First-principles data

Q: What does PET-OMAD-S (machine-learned potential) give for TaAl3 (space group P4/mmm)?
A: The volume is 16.3 Å³/atom.
As measured, TaAl3 (I4/mmm) has a volume of 15.75 Å³/atom (293 K, diffraction).